First-principles data

PBEsol+U+SOC gives orthorhombic GdTiO3 a net magnetization of 1.40 μ_B/atom. In the lab, it shows a saturation moment per atom of 1.216 μB (single crystal, 5 K, vibrating-sample magnetometry at 9 T).
HSE06 gives the (100) surface of Zr2Te [C2/m] (22.8 Å film) (remark: doubtful: it includes the strain energy of another functional's geometry) a γ_surf of 0.86 J/m^2.
EAM (force field) predicts that tetragonal Co2NiAg(1 0 0) surface [I4/mmm] (t_film = 3.6 Å) has a γ_surf of 1.48 J/m^2.
r²SCAN predicts that a tin-for-indium substitution (Sn_{In}) in orthorhombic Ag2BiInS4 [Pmn21] (substitution level 1/4) has a substitution energy of 1.35 eV.
PET-OMat-S (machine-learned potential) predicts that trigonal Ba3Mg5ZnSb6 [P31m] has an isotropic aggregate VS of 2.214 km s⁻¹ and a θD from the mean sound velocity of 229.0 K.
r2SCAN+D3(BJ) gives the (11-20) surface of RbLaSe2 [R-3m] (13.2 Å film) a γ_surf of 0.71 J/m^2.
r2SCAN+D3(BJ) gives a phosphorus-for-selenium substitution (P_{Se}) (site 2 of 2) in orthorhombic SeO2 (selenium dioxide) [Pmc21] (substitution level 1/8) a net magnetic moment of the simulation cell (spin only) of 1 μB and a maximum local spin moment of 0.138 μB.
r²SCAN predicts that tetragonal LaMnRuP2(1 0 0) surface [I-4m2] (t_film = 4.0 Å) has an electronic DOS in a window of about ±0.2 eV centered on the Fermi energy of 0.379 states/eV per atom, a spin polarisation of the electronic states near the Fermi level of 43.75 % and a maximum local spin moment of 2.716 μB.